SnSe2, sheet, +2% biaxial strain in its plane; HSE06@PBE; computed smallest direct gap 1.732 eV
BeCd2HgSe4 in Pm; HSE06@PBE; computed smallest direct gap 1.251 eV
galena (lead sulfide) in Fm-3m; LDA; computed smallest direct gap 0.166 eV [experimental value: smallest direct gap 0.41 eV (rocksalt, 300 K)]
YLuO3 in P3m1, biaxially strained by -2% in the (11-20) plane; PBE; computed smallest direct gap 4.346 eV
CaIrO3-type Ga2O3 in Cmcm; PBE0@PBE; computed smallest direct gap 3.791 eV [experimental value: Ga2O3 (β, C2/m): smallest direct gap 4.9 eV (ARPES)]
ScY2AlN4 in P-42m; HSE06; computed smallest direct gap 1.993 eV
Al2ScInN4 in P2/m; LDA; computed smallest direct gap 1.824 eV
KAs4O6Br in P6/mmm; HSE06@PBE; computed smallest direct gap 4.250 eV
SiCO4 in C2221, pressure: 10 GPa; PBE0@PBE; computed smallest direct gap 9.602 eV
InAlO3 in R-3c, on the lattice of LaAlO3; HSE06@PBE; computed smallest direct gap 3.104 eV
Li2TaNbO6 in R-3, +0.8% [0001] uniaxial strain; HSE06@PBE; computed smallest direct gap 5.020 eV
rock-salt rubidium hydride; PBE; computed smallest direct gap 2.918 eV [experimental value: optical gap 4.91 eV (at an unstated temperature, by optical transmission)]